- BaPa2Ir3 (Cmcm): DFT-r2SCAN mean atomic volume 26.1 Å³ per atom
- Ba2NiO3 (Immm): r²SCAN+U mean atomic volume 16.5 Å³ per atom
- Sr2AlH4I3 (P21): DFT-r2SCAN mean atomic volume 27.9 Å³ per atom
- NaLiTe (Pnma): DFT-r2SCAN mean atomic volume 24.5 Å³ per atom [experiment: volume 25.07 Å³/atom (diffraction)]
- Ca3La8N9H2 (C2/m): r²SCAN+rVV10 mean atomic volume 17.8 Å³ per atom
- Hf2O (P-3m1): DFT-r2SCAN mean atomic volume 15.3 Å³ per atom
- B33 ZrNi (Cmcm): DFT-r2SCAN mean atomic volume 16.5 Å³ per atom [experiment: volume 16.65 Å³/atom (diffraction)]
- BaPtCd (Pnma): DFT-r2SCAN mean atomic volume 26.5 Å³ per atom
- Ir3Te8 (R-3): DFT-r2SCAN mean atomic volume 24.9 Å³ per atom
- MgPt7 (Fm-3m): DFT-PBE mean atomic volume 15.6 Å³ per atom
- ThTe2 (Pnma): r²SCAN+rVV10 mean atomic volume 31.5 Å³ per atom
- HoNi4P2 (P42/mnm): DFT-r2SCAN mean atomic volume 12.6 Å³ per atom
- Li2CeN2 (P-3m1): r²SCAN+rVV10 mean atomic volume 11.9 Å³ per atom
- CuBe2GaTe4 (I-4): HSE06+D3 mean atomic volume 23.6 Å³ per atom
- Pd3Ga4 (Im-3m): DFT-r2SCAN mean atomic volume 16.0 Å³ per atom
- CaAgSb (P4/nmm): r²SCAN+rVV10 mean atomic volume 25.0 Å³ per atom [experiment: CaAgSb (Pnma): volume 24.75 Å³/atom (diffraction)]
- LaAl3C3 (R3m): DFT-r2SCAN mean atomic volume 13.6 Å³ per atom
- TmCuS2 (P2/m): DFT-r2SCAN mean atomic volume 19.7 Å³ per atom [experiment: TmCuS2 (Pnma): volume 20.40 Å³/atom (diffraction)]
- NaHoAl4C4 (P-3m1): DFT-r2SCAN mean atomic volume 12.9 Å³ per atom
- Nb2WO6(SeO3)2 (C2): HSE06+D3 mean atomic volume 14.0 Å³ per atom
- cadmium selenate (CdSeO4) (I41/a): DFT-r2SCAN mean atomic volume 12.0 Å³ per atom
- Ca2MgTeO6 (P-1): DFT-r2SCAN mean atomic volume 13.0 Å³ per atom
- silver(I) orthoborate (Ag3BO3) (R32): r²SCAN+rVV10 mean atomic volume 13.0 Å³ per atom [experiment: volume 13.59 Å³/atom (diffraction)]
- MgSb2Se4 (Fd-3m): r²SCAN+rVV10 mean atomic volume 28.0 Å³ per atom
- Nb2TcRhAs2 (Pmn21): DFT-r2SCAN mean atomic volume 15.5 Å³ per atom
- Ag2MoO4 (Fd-3m): DFT-r2SCAN mean atomic volume 14.3 Å³ per atom [experiment: volume 14.45 Å³/atom (298 K, diffraction)]
- CaNd2N2Se (P63/mmc): DFT-r2SCAN mean atomic volume 19.8 Å³ per atom
- indium titanate (In2TiO5) (C2/m): DFT-r2SCAN mean atomic volume 12.0 Å³ per atom
- Pd3Tl (Fm-3m): DFT-r2SCAN mean atomic volume 16.6 Å³ per atom [experiment: Pd3Tl (I4/mmm): volume 16.11 Å³/atom (diffraction)]
- Pb2SiO5 (C2/c): r²SCAN+rVV10 mean atomic volume 13.8 Å³ per atom
- Rb2Li3InS4 (P4222): DFT-r2SCAN mean atomic volume 23.5 Å³ per atom
- La2GeI2 (P3m1): r²SCAN+rVV10 mean atomic volume 37.4 Å³ per atom [experiment: La2GeI2 (P-3m1): volume 37.29 Å³/atom (diffraction)]